DFT results

With DFT (PBE), we obtain for LiSbO$_2$ (space group P2$_1$/c) a cell volume per atom of 16 A^3/atom. Calculations on Ba4As3 (space group I-43d) with HSEsol yield a cell volume per atom of 34 A^3/atom. With DFT (r2SCAN), we obtain for Cs2Bi2Ga2O7 (space group P-3m1) a cell volume per atom of 21 A^3/atom. Calculations on KGdTe$_4$ (space group P4/nbm) with r2SCAN+rVV10 yield a cell volume per atom of 34 A^3/atom. In experiments on KGdTe4 (P4/nbm), the volume is 33.85 Å³/atom (diffraction). Calculations on HoO(OH) (space group R3m) with DFT (r2SCAN) yield a cell volume per atom of 13 A^3/atom. With r2SCAN+U, we obtain for Cs$_2$FeScO$_4$ (space group C2) a cell volume per atom of 20 A^3/atom. Calculations on MgMn$_3$Rh$_4$Te$_4$ (space group P$\bar{4}$m2) with DFT (r2SCAN) yield a cell volume per atom of 19 A^3/atom. With DFT (PBE), we obtain for Cs$_2$Hg$_3$I$_8$ (space group Cm) a cell volume per atom of 53 A^3/atom. When it is measured, the volume is 45.23 Å³/atom (294 K, diffraction).